| crystal | symmetry | system | method | remark | result | observed |
|---|---|---|---|---|---|---|
| Cd2ZnS2Se | I-4m2 | - | HSE06 hybrid DFT | - | computed minimum direct band gap 2.117 eV | - |
| Rh | - | at p = 9 GPa | GFN1-xTB (tight binding) | - | mean atomic volume 13.7 Å³/atom | Rh (Fm-3m) at ambient pressure: volume = 13.75 Å³/atom (diffraction) |
| rhombohedral GaInO$_4$Zn | R3m | uniaxial strain ∥ [0001]: -4.5%, transverse dimensions constant | r2SCAN meta-GGA | - | E$_{strained}$ − E$_{unstrained}$ 21.56 meV/atom; uniaxial stress (tension positive) -13.60 GPa | - |
| rhombohedral Mo$_6$NiS$_8$ | R$\bar{3}$ | at p = 4 GPa | GGA-PBEsol | - | magnetic moment 0.02 μB/atom | - |
| Ag2CuIn | P3m1 | - | r2SCAN meta-GGA | - | a-axis length 3.014 angstrom; lattice constant c 8.902 angstrom; crystal density 9.343 g/cm^3; mean nearest-neighbor separation 2.745 angstrom; smallest first-neighbour distance of indium 2.752 angstrom; distance from indium to the furthest atom in its first coordination sphere 3.014 angstrom | - |
| orthorhombic As$_2$K$_2$Pd | Cmcm | - | r2SCAN meta-GGA | - | mean atomic volume 28.3 Å³/atom | - |
| orthorhombic Ga$_2$SeTe$_3$Tl$_2$ | Fmm2 | uniaxial strain ε = +0.75% along [100] | MACE-MPA-0 (machine-learned potential) | - | mean atomic volume 31.8 Å³/atom | - |
| MnNiO2 | P4/mmm | - | GGA-PBEsol | - | formation energy from the elements -0.93 eV/atom | - |
| orthorhombic O$_5$Ta$_2$ | Pbam | - | GGA-PBEsol | - | mean atomic volume 17.4 Å³/atom | O5Ta2 (Pmmm): volume = 12.73 Å³/atom (diffraction) |
| tetragonal Ba$_2$O$_6$PbTi | P4/mmm | at p = 10 GPa | GGA-PBE | - | mean atomic volume 13.7 Å³/atom | - |
| CaSc2Sn2 | P4mm | - | GGA-PBEsol | - | crystal density 3.597 g/cm^3; mean nearest-neighbor separation 2.875 angstrom; a-axis length 4.941 angstrom; lattice constant c 6.948 angstrom; mean first-shell distance at the Sn site 2.893 angstrom | - |
| rhombohedral BiSbSeTe$_2$ | R3m | under biaxial strain of +0.75% in the (0001) plane | PBE+D3(BJ) | - | mean atomic volume 30.9 Å³/atom | - |
| tetragonal BCd$_2$LaRu$_2$ | P4/mmm | under biaxial strain of +3% in the (001) plane | PET-MAD-S 1.6 (machine-learned potential) | - | mean atomic volume 18.8 Å³/atom | - |
| rhombohedral InO$_3$Sc | R32 | +1.5% shear, axes [1$\bar{1}$00] and [0001] | GGA-PBEsol | - | mean nearest-neighbor separation 2.093 angstrom; smallest first-neighbour distance of indium 2.117 angstrom; distance from indium to the furthest atom in its first coordination sphere 2.287 angstrom | - |
| monoclinic ordered PdTe$_{0.5}$Se$_{1.5}$ | P2$_1$ | - | r2SCAN meta-GGA | - | electronic density of states near the Fermi level (within about 0.4 eV) 0.550 states/eV per atom | - |
| orthorhombic CuLuS$_3$Sr | Cmcm | - | GGA-PBE | doubtful: it includes the strain energy of another functional's geometry | formation energy from the elements -1.68 eV/atom | - |
| orthorhombic La$_3$Ni$_4$Si$_4$ | Immm | - | DFT-LDA | - | electronic density of states near the Fermi level (within about 0.4 eV) 0.794 states/eV per atom | - |
| trigonal CIn$_2$O | P3m1 | - | SevenNet-l3i5 (machine-learned potential) | - | bulk modulus 94 GPa | - |
| L12 Mg$_3$Sn | - | - | PET-OMAD-S (machine-learned potential) | - | mean atomic volume 21.8 Å³/atom | - |
| Zr3CN2 | P-3m1 | +1.5% biaxial strain in the (11-20) plane | r2SCAN meta-GGA | - | computed bandgap energy 0.00 eV | - |
| orthorhombic ordered W$_{0.75}$Mo$_{0.25}$O$_3$ | Pmm2 | uniaxial strain ε = +1.5% along [001] | GGA-PBEsol | - | distance from molybdenum to the furthest atom in its first coordination sphere 1.891 angstrom; average transverse strain -0.244 % | - |
| TiWSi4 | F222 | - | r2SCAN meta-GGA | - | electronic density of states near the Fermi level (within about 0.2 eV) 0.286 states/eV per atom | - |
| orthorhombic O$_4$PtRh | Cmmm | - | GGA-PBEsol | - | mean atomic volume 10.5 Å³/atom | - |
| Ru3Ni | Cmc21 | -3% uniaxial strain along [001], other dimensions held | PET-OMat-S (machine-learned potential) | - | E$_{strained}$ − E$_{unstrained}$ 17.59 meV/atom; uniaxial stress (tension positive) -15.15 GPa | - |